{"formula": "L12 Pd3Fe", "sg": "Pm-3m", "case": "(111) surface, 6.6 Å film", "xc": "PBEsol", "E_vac − EF [eV]": 5.12}
{"formula": "(110) chalcopyrite MgSnP2 surface", "case": "6.3 Å slab", "xc": "revTPSS", "EA [eV]": 4.69}
{"formula": "(110) sphalerite ZnTe surface", "case": "19.3 Å slab", "xc": "PW91", "remark": "doubtful: it includes the strain energy of another functional's geometry", "surface energy σ [J/m2]": 0.25, "experiment": "surface energy = 0.56 J/m² ((110) face, fracture energy, fracture experiments)"}
{"formula": "nisbite (NiSb2)", "xc": "MACE-MPA-0 (machine-learned potential)", "mean atomic volume [Å3/atom]": 21.6, "experiment": "volume = 20.95 Å³/atom (diffraction)"}